Simulation summary

r2SCAN run on CuLiNiSb2Zn (space group I212121, No. 24) finished: average volume per atom = 17.5 Å3/atom
r2SCAN run on orthorhombic dicalcium germanide finished: average volume per atom = 27.8 Å3/atom; vs observed: Ca2Ge (P63mc): volume = 31.39 Å³/atom (diffraction)
r2SCAN run on Ta2Ru (space group P4/mmm) finished: average volume per atom = 16.5 Å3/atom
r2SCAN run on AlOsRu6Ti6 (space group R-3m, No. 166) finished: average volume per atom = 14.3 Å3/atom
r²SCANh run on Cu16In8Al7SbS32 (space group P-4) finished: average volume per atom = 20.1 Å3/atom
r²SCAN+rVV10 run on Hg11Cd9Te4S16 (space group P-4) finished: average volume per atom = 26.9 Å3/atom
r²SCAN+rVV10 run on Mg3SeSi (space group R-3m, No. 166) finished: average volume per atom = 22.7 Å3/atom
r2SCAN run on KN4NbTi2 (space group P21/m, No. 11) finished: average volume per atom = 11.5 Å3/atom
r2SCAN run on Na2S4TiZn (space group I-4, No. 82) finished: average volume per atom = 23.9 Å3/atom
HSE06 run on Ag2Al2SSe3 (space group C2, No. 5) finished: average volume per atom = 23.9 Å3/atom
r2SCAN run on Hf2TiW3 (space group P63/mmc) finished: average volume per atom = 18.1 Å3/atom
r²SCAN+rVV10 run on β-bismuth sesquioxide finished: average volume per atom = 16.7 Å3/atom; vs observed: volume = 16.91 Å³/atom (diffraction)
r²SCAN+rVV10 run on Ba4La(BO3)3Te (space group C2221) finished: average volume per atom = 17.1 Å3/atom
r2SCAN run on RbTi3N4 (space group P63/mmc) finished: average volume per atom = 11.6 Å3/atom
HSE06 run on TbCuSeS (space group P21/c) finished: average volume per atom = 19.8 Å3/atom
r²SCAN+rVV10 run on CuS6Se2TaW3 (space group P63mc, No. 186) finished: average volume per atom = 18.7 Å3/atom
r²SCANh run on O32PdSn7Sr16 (space group P2/m, No. 10) finished: average volume per atom = 14.6 Å3/atom
HSE06+D3 run on Ca3Cd7Cl10H10O10 (space group P3m1, No. 156) finished: average volume per atom = 14.8 Å3/atom
r2SCAN run on Ba5HgO66Ta24 (space group P321, No. 150) finished: average volume per atom = 13.4 Å3/atom
r²SCANh run on As2Ca8S5 (space group Cmc21, No. 36) finished: average volume per atom = 25.0 Å3/atom
r2SCAN run on C2Pt2Ti3 (space group P63mc, No. 186) finished: average volume per atom = 12.6 Å3/atom
r²SCAN+rVV10 run on Sn4TeSe7 (space group R3m) finished: average volume per atom = 27.5 Å3/atom
r2SCAN run on MgTe2O5 (space group Pbcn) finished: average volume per atom = 14.6 Å3/atom; vs observed: volume = 14.44 Å³/atom (295 K, diffraction)
r²SCAN+U run on manganese metagermanate (MnGeO3) (space group Pbca, No. 61) finished: average volume per atom = 12.3 Å3/atom; vs observed: volume = 12.20 Å³/atom (diffraction)
r2SCAN run on NiAs-type magnesium selenide finished: average volume per atom = 20.6 Å3/atom
r2SCAN run on NaCdInI4 (space group Pnma) finished: average volume per atom = 37.3 Å3/atom
r²SCAN0 run on Ba35O36Zn (space group P3m1, No. 156) finished: average volume per atom = 20.2 Å3/atom
r2SCAN run on La2Nb3O18Ta3 (space group P-6, No. 174) finished: average volume per atom = 17.5 Å3/atom
r²SCAN+rVV10 run on KWO3 (space group P63/mmc) finished: average volume per atom = 12.8 Å3/atom
HSE06 run on InO4RbScTl (space group P2/m, No. 10) finished: average volume per atom = 15.1 Å3/atom
r²SCAN+rVV10 run on CsSbTeTh (space group R3m, No. 160) finished: average volume per atom = 41.5 Å3/atom
HSE06 run on F10K12SiTe3 (space group Cmmm, No. 65) finished: average volume per atom = 24.1 Å3/atom